First-principles data

compound, space group, system, functional, remark, result, observed
LaLuO3 (lanthanum lutetium oxide), "P2_1/m, monoclinic", -, PET-OMat-S+D3(BJ) (machine-learned potential), -, mean atomic volume 14.2 Å³ per atom, -
Sn2Si3Ge4C, "P3m1, trigonal", under 8 GPa pressure, r²SCAN, "doubtful: the k-mesh, or the interpolation on it, may be too coarse", N(E_F) 0.223 states/eV per atom, -
Ge8SSe7, Cm, "-2.25% uniaxial strain along [010], other dimensions held", rev-vdW-DF2, -, electron effective mass m* 0.23 m0, -
Hg6Nb, "Fm-3m, cubic", -, PBEsol, -, average DOS within approximately ±0.2 eV of the Fermi level 0.888 states/eV per atom, -
CuNiRh2, "Cm, monoclinic", -, PBEsol, -, heat of formation 0.10 eV/atom, -
AlTi3Ni4, "Im-3m, cubic", -, LDA, doubtful: it includes the strain energy of another functional's geometry, heat of formation -0.44 eV/atom, -
WSe2 (tungsten(IV) selenide), -, ultrathin sheet, r²SCAN, -, electron affinity 3.69 eV, -
Ag6CdCl8, "Fm-3m, cubic", -, PBEsol, -, mean atomic volume 21.5 Å³ per atom, -
ordered Ge0.5Si0.5O2, "C2, monoclinic", -, PBE, -, ⟨d⟩ from the Ge site to its 4 NNs 1.756 Å, -
calcite-type zinc(II) carbonate, -, biaxially strained by -2% in the (10-10) plane, PBE, doubtful, perpendicular strain ε_⊥ along the (10-10) normal 1.554 %, -
Sc2Sb2SeTe5, "Cm, monoclinic", -, PBEsol, -, mean atomic volume 29.6 Å³ per atom, -
Na2CaSnO4, C2/m, -1.6% biaxial strain in the (010) plane, HSE06@PBE, -, calculated band-gap energy 3.92 eV, -
PdHf2, Fm-3m, -, PBE, -, density ρ 11.45 g/cc; average distance from each atom to its closest neighbor 2.795 Å; cell length a 6.455 Å; ⟨d⟩ from the Hf site to its 4 NNs 2.795 Å, -
HfNbV2O8, P2/m, -, CHGNet 0.3.0 (machine-learned potential), -, bulk elastic modulus 184 GPa, -
CoCl2, -, "sheet, +1.2% biaxial strain in its plane", HSE06, -, net spin moment 1.00 Bohr magnetons per atom, -
Ta2O5, Cm, -, MACE-MPA-0 (machine-learned potential), -, mean atomic volume 13.2 Å³ per atom, Ta2O5 (Pmmm): volume 12.73 Å³/atom (diffraction)
Zn4NaSb2, "R-3m, rhombohedral", -, r²SCAN, -, mean atomic volume 22.2 Å³ per atom, -
γ-Si3N4, Fd-3m, -, SevenNet-l3i5 (machine-learned potential), -, bulk elastic modulus 347 GPa, "bulk modulus 300 GPa (γ (cubic spinel), polycrystal)"
GaInCu2O4, "P-3m1, trigonal", under 9 GPa pressure, PBEsol, -, electron effective mass m* 0.48 m0, -
In3BP2As2, Pmm2, -, PBEsol, -, Voigt–Reuss–Hill shear modulus 27.15 GPa; VRH-averaged elastic modulus E 72.09 GPa; polycrystalline Poisson's ratio ν (Hill average) 0.328; empirically predicted hardness H_V 4.099 GPa; longitudinal wave speed c_L in a polycrystal 4.504 km s⁻¹; shear sound speed (polycrystalline) 2.280 km s⁻¹, -
Ti2NbMoO8, "C2/m, monoclinic", biaxially strained by -1% in the (010) plane, SevenNet-0 (machine-learned potential), -, mean atomic volume 11.5 Å³ per atom, -
InCaAs, "P-62m, hexagonal", in the CaAgAs lattice, MS2, doubtful, N(E_F) 0.452 states/eV per atom, -
Ni3Co3Fe2, "Fmmm, orthorhombic", uniaxial strain ε = -4.5% along [010], PBEsol, -, longest Fe bond length in the first coordination shell 2.512 Å; average transverse strain 1.938 %, -
ScGaAl6N8, C2/m, +1.5% biaxial strain in the (100) plane, mBJ, -, electron effective mass m* 0.86 m0, -
PtNi3SiGe3, Pm, -, SCAN, -, average DOS within approximately ±0.2 eV of the Fermi level 0.334 states/eV per atom, -
Al3Co, "P4/mmm, tetragonal", -, PBEsol, -, lowest optical-branch frequency at the BZ center (negative for an imaginary mode) 99.33 cm^-1, -
HfZrTiSiO8, I-4m2, +0.8% biaxial strain in the (001) plane, PBE, -, strain energy 1.404 meV per atom; mean in-plane stress (negative in compression) 2.657 GPa, -
B2Te3, R-3c, -, vdW-DF, doubtful, hole effective mass m_h* harmonically averaged over directions 0.785 m0, -
TaHfSr2O6, "C2/m, monoclinic", -, MACE-MPA-0 (machine-learned potential), -, bulk elastic modulus 157 GPa, -
Al3NiW, "I4mm, tetragonal", under 10 GPa pressure, PW91, -, average DOS within approximately ±0.2 eV of the Fermi level 0.615 states/eV per atom, -
ZnGeN2 (zinc germanium dinitride), "P-6m2, hexagonal", under 8 GPa pressure, LDA, -, mean atomic volume 11.5 Å³ per atom, ZnGeN2 (Pna21) at ambient pressure: volume 11.40 Å³/atom (diffraction)
fergusonite lanthanum orthoniobate, "C2/c, monoclinic", -, MACE-MPA-0 (machine-learned potential), -, mean atomic volume 14.4 Å³ per atom, volume 13.95 Å³/atom (diffraction)